Calculated properties

GePb3Se4 in I4/mmm was studied in LDA, where its modulus of rigidity (Hill average) equals 36.56 GPa, its E_Hill equals 91.58 GPa, its elastic stiffness constant C11 equals 157.8 GPa, its elastic stiffness constant C12 equals 13.04 GPa, its elastic stiffness constant C13 equals 12.25 GPa and its elastic stiffness constant C33 equals 164.0 GPa.
Within PBE, a SeTe5(100) slab in P2 (5.8 Å film) is found to have a surface energy σ of 0.32 J m-2.
cubic perovskite caesium lead fluoride was studied in SevenNet-0 (machine-learned potential), where its atomic volume equals 23.5 Å³ per atom. In experiments on it, the volume is 21.77 Å³/atom (diffraction).
Within PBEsol, a lithium calcium germanate(100) slab in I-42m (5.1 Å film) is found to have a computed band-gap energy of 3.47 eV.